{"formula": "Ti6PdSb2", "sg": "P-62m", "xc": "PBEsol", "bulk modulus [GPa]": 134}
{"formula": "ordered ZnSe₀.₄Te₀.₆", "sg": "I-4m2, #119", "xc": "PET-OMAD-S (machine-learned potential)", "bulk modulus [GPa]": 54}
{"formula": "ZnSiO₃ (zinc metasilicate)", "sg": "R3c, #161", "xc": "rigid-ion Morse (force field)", "bulk modulus [GPa]": 190, "experiment": "ZnSiO3 (ilmenite): bulk modulus = 216 GPa (K' assumed 4, static compression XRD)"}
{"formula": "ordered Hf₀.₂₅Zr₀.₇₅N", "sg": "Pmmm, #47", "xc": "PBEsol", "bulk modulus [GPa]": 274}
{"formula": "HgBe₅S₃Se₃", "sg": "P3m1, #156", "xc": "PET-OMat-S+D3(BJ) (machine-learned potential)", "bulk modulus [GPa]": 79}
{"formula": "Ni₄PtAl₅", "sg": "P4/mmm, #123", "xc": "MACE-MPA-0 (machine-learned potential)", "bulk modulus [GPa]": 178}
{"formula": "YSc₂GaN₄", "sg": "Cmmm, #65", "xc": "PBEsol", "bulk modulus [GPa]": 196}
{"formula": "MoPbO₂", "sg": "C2/m, #12", "xc": "r2SCAN+rVV10", "bulk modulus [GPa]": 111}
{"formula": "ordered FeSn₀.₅Ge₀.₅", "sg": "Fm-3m, #225", "xc": "r2SCAN", "bulk modulus [GPa]": 184}
{"formula": "BaCaAgAuBi2", "sg": "C2/m", "xc": "PET-OMat-S (machine-learned potential)", "bulk modulus [GPa]": 38}
{"formula": "ordered Rb₀.₅K₀.₅ZnP", "sg": "P-3m1, #164", "xc": "PET-OMAD-S (machine-learned potential)", "bulk modulus [GPa]": 39}
{"formula": "ordered In₀.₂Al₀.₈N", "sg": "Imm2, #44", "xc": "PET-OMat-S (machine-learned potential)", "bulk modulus [GPa]": 174}
{"formula": "Co4Hf3V", "sg": "Im-3m", "xc": "PBEsol", "bulk modulus [GPa]": 174}
{"formula": "MgBeGeSiAs₄", "sg": "I-4, #82", "xc": "HSE06", "bulk modulus [GPa]": 71}
{"formula": "chalcopyrite copper indium sulfide", "sg": "I-42d, #122", "xc": "r2SCAN", "bulk modulus [GPa]": 74, "experiment": "bulk modulus = 71.1 GPa (chalcopyrite)"}
{"formula": "ordered Sn₀.₂₅Ge₁.₇₅Pb", "sg": "P3m1, #156", "xc": "PBEsol", "bulk modulus [GPa]": 46}
{"formula": "YNi₃Ag₂", "sg": "P6/mmm, #191", "xc": "MACE-MPA-0 (machine-learned potential)", "bulk modulus [GPa]": 123}
{"formula": "Au₃TaSe₄", "sg": "P-43m, #215", "xc": "PBEsol", "bulk modulus [GPa]": 35}
{"formula": "K5AuO2Se", "sg": "P4/mmm", "xc": "HSE03+SOC", "bulk modulus [GPa]": 26}
{"formula": "Ca₄BiSeSI", "sg": "I-4m2, #119", "xc": "PET-OMAD-S (machine-learned potential)", "bulk modulus [GPa]": 42}
{"formula": "NaCaClBr₂", "sg": "Cmcm, #63", "xc": "PET-OMat-S (machine-learned potential)", "bulk modulus [GPa]": 19}
{"formula": "ordered Ga₀.₂Al₀.₈Sb", "sg": "I-4m2, #119", "xc": "PET-OMAD-S+D3(BJ) (machine-learned potential)", "bulk modulus [GPa]": 56}
{"formula": "IrNiPb₄", "sg": "P4/mmm, #123", "xc": "PBEsol", "bulk modulus [GPa]": 84}
{"formula": "NaN₃ (sodium azide)", "sg": "I4/mcm, #140", "xc": "PBEsol", "bulk modulus [GPa]": 32, "experiment": "NaN3 (C2/m): bulk modulus = 17.56 GPa (equation of state)"}
{"formula": "Ru₄CuAl₅", "sg": "P-6m2, #187", "xc": "MACE-MPA-0 (machine-learned potential)", "bulk modulus [GPa]": 156}
{"formula": "TaRhPb", "sg": "F-43m, #216", "xc": "PBEsol", "bulk modulus [GPa]": 169}
{"formula": "KC₂N₂Br", "sg": "C2/m, #12", "xc": "PBEsol", "bulk modulus [GPa]": 10}
{"formula": "Ta₅Nb₂", "sg": "R-3m, #166", "xc": "PBEsol", "bulk modulus [GPa]": 200}
{"formula": "Cd5Hg2S6Se", "sg": "Imm2", "xc": "Stillinger-Weber (force field)", "bulk modulus [GPa]": 61}
{"formula": "V₆RhSi", "sg": "Pm-3, #200", "xc": "r2SCAN", "bulk modulus [GPa]": 220}
{"formula": "PtNiCuAl₃", "sg": "P4mm, #99", "xc": "HSE12", "bulk modulus [GPa]": 161}
{"formula": "MgCd3Zn3Se7", "sg": "R3m", "xc": "PET-OMat-S (machine-learned potential)", "bulk modulus [GPa]": 48}